Computed values

| crystal | symmetry | system | theory | remark | result | experimental value |
|---|---|---|---|---|---|---|
| GaAlP2 | R-3m | - | HSE06 | doubtful: it includes the strain energy of another functional's geometry | ΔHf -0.40 eV/atom | - |
| orthorhombic CoTeO3 | Pnma | (001) surface, 5.3 Å thick film | HSE06 | not the ground state | EA 2.77 eV | - |
| SrCaHgP2 | Cmc21 | - | MACE-MPA-0 (machine-learned potential) | without LO-TO splitting | highest-frequency Γ mode without LO–TO splitting 268 cm-1 | - |
| orthorhombic La2Pt4AlSi3 | C222 | substitutional Ge impurity at the Si site (GeSi) (4-fold site), 1 out of 9 | r2SCAN | - | lattice constant a 6.066 angstrom; cell length b 6.101 angstrom; lattice constant c 10.07 angstrom; mean dopant–neighbour distance over the 4 closest atoms 2.581 angstrom; change in cell volume per atom 0.522 % | - |
| monoclinic Ir2Co | C2/m | - | SOGGA | - | calculated bandgap energy 0.00 eV | - |
| monoclinic MoSn4S10 | C2/m | 2D slab, 1 layer thick | HSE06 | - | net magnetic moment μ 0.13 μ_B/atom | - |
| tetragonal ScTi2Co3 | P4/mmm | - | r2SCAN | - | lattice constant a 3.026 angstrom; lattice constant c 9.208 angstrom; density 6.251 g/cm3; mean nearest-neighbor separation 2.588 angstrom; min. internuclear distance 2.539 angstrom | - |
| wurtzite-kesterite Cu2ZnSiS4 | - | substitutional Ga impurity at the Si site (GaSi), 1 out of 4 | optPBE-vdW | doubtful: it includes the strain energy of another functional's geometry | substitutional energy 0.23 eV | - |
| cubic PtAg3 | Pm-3m | (311) surface, 7.3 Å thick film | PBEsol | - | workfunction 4.77 eV | - |
| cubic BaNiSn | P2_13 | (001) surface, 10.3 Å thick film | r2SCAN | - | workfunction 3.01 eV | - |
| BaInAlTe4 | P4/nbm | (100) surface, 12.8 Å film | r2SCAN | - | calculated bandgap energy 1.60 eV | - |
| CrP2 | - | film with its surfaces parallel to the (100) planes, about 7 Å thick, with molybdenum in place of the outermost chromium | PBEsol+DMFT | - | largest paramagnetic-state d-shell local moment at long times 0.217 μB; maximum instantaneous local moment of a d shell 1.839 μB; quasi-particle mass in units of the bare band mass 1.155 | - |
| Fischer's salt (K3CoN6O12) | - | neutral native O interstitial (O(i)), 44-atom supercell | HSE06 | - | calculated widest gap in the density of states around EF 4.236 eV; calculated ε(lowest unoccupied) − ε(highest occupied) 4.236 eV | - |
| tetragonal CaZn3Ta4N4O8 | P-42m | - | HSE06 | - | calculated bandgap energy 1.62 eV | - |
| tetragonal ordered ScAs0.5Sb0.5 | P4/mmm | (110) surface, 14.0 Å thick film | PET-OMat-S (machine-learned potential) | - | surface formation energy 0.50 J/m² | - |
| orthorhombic Nb5Si3 | Fmmm | substitutional Ir impurity at the Si site (IrSi) (10-fold site), 1 out of 12 | PBEsol | - | D(E) averaged from about 0.4 eV below to about 0.4 eV above EF 0.472 states/eV per atom | - |
| tetragonal InGa2Te4 | I-4 | - | PBEsol | - | D(E) averaged from about 0.4 eV below to about 0.4 eV above EF 0.487 states/eV per atom | - |
| half-Heusler TiPtGe | - | substitutional Ir impurity at the Ti site (IrTi), 1 out of 8 | HSE06 | - | total spin magnetic moment of the cell 1 μB; largest local magnetic moment (spin contribution) 0.491 μB | - |
| monoclinic Ag3Sn4 | C2/m | (001) surface, 16.6 Å thick film | PBEsol | - | workfunction 4.25 eV | - |
| WMoS4 | - | neutral S-on-W antisite in a sheet, 24-atom cell | SCAN+rVV10 | - | EA 5.33 eV | - |
| monoclinic Zn2Ge3O8 | C2/m | - | MACE-MPA-0 (machine-learned potential) | - | ΔHf -1.72 eV/atom | - |
| Ni3Ge | - | film with its surfaces parallel to the (100) planes, about 9 Å thick, with ruthenium in place of the outermost nickel | HISS | - | workfunction 5.01 eV | - |
| tetragonal Ti7AgC8 | P4/mmm | distant pair | r2SCAN | - | d_min(Ag–Ag) 4.377 angstrom | - |
| orthorhombic Bi4Se3O4 | Amm2 | - | PBEsol | doubtful | mh* (harmonic average over directions) 0.414 m0 | - |
| trigonal Al2In13Ga9Se24 | P31m | intermediate pair configuration | r2SCAN+D4 | - | E_int of the pair (< 0 for attraction) 0.158 eV | - |
| Mg3La2Zn3 | R3m | (11-20) surface, 10.0 Å film | PBEsol | - | workfunction 3.49 eV | - |
| hexagonal Hf5Ge3 | P6_3/mcm | substitutional W impurity at the Hf site (WHf) (8-fold site), 1 out of 20 | r2SCAN+rVV10+SOC | - | D(E) averaged from about 0.4 eV below to about 0.4 eV above EF 0.485 states/eV per atom | - |
| monoclinic SnGe2SeTe2 | Cm | (010) surface, 8.3 Å thick film | PBEsol | - | surface formation energy 0.28 J/m² | - |
| AgGaTe2 | P21/c | (100) surface, 7.6 Å film | HSE06 | - | surface formation energy 0.04 J/m² | - |
| cubic SrPo | Fm-3m | (110) surface, 11.9 Å thick film | PBEsol | - | ionisation energy 3.91 eV | - |
| Co7Pd4Ni3 | P3m1 | - | PET-OMat-S (machine-learned potential) | - | incompressibility 185 GPa | - |
| kyanite (Al2SiO5) | - | - | optB86b-vdW | doubtful: it includes the strain energy of another functional's geometry | ΔHf -3.17 eV/atom | formation enthalpy -2594 kJ/mol (298 K, NIST-JANAF thermochemical tables) |